First-principles data

According to vdW-DF-cx, monoclinic Hg2Ag3 intermetallic (C2/m, #12) has an average volume per atom of 17.7 Å³/atom.

At the r²SCAN level, Zn4Si (I4/m) shows an average volume per atom of 14.6 Å³/atom.

At the PBEsol level, tetragonal diindium pentatelluride (I4/m, #87) shows an average volume per atom of 33.2 Å³/atom. In experiments on In2Te5 (C2/c), the volume is 35.19 Å³/atom (diffraction).

At the r²SCAN level, InHgF3 (Pm-3m) shows an average volume per atom of 18.7 Å³/atom.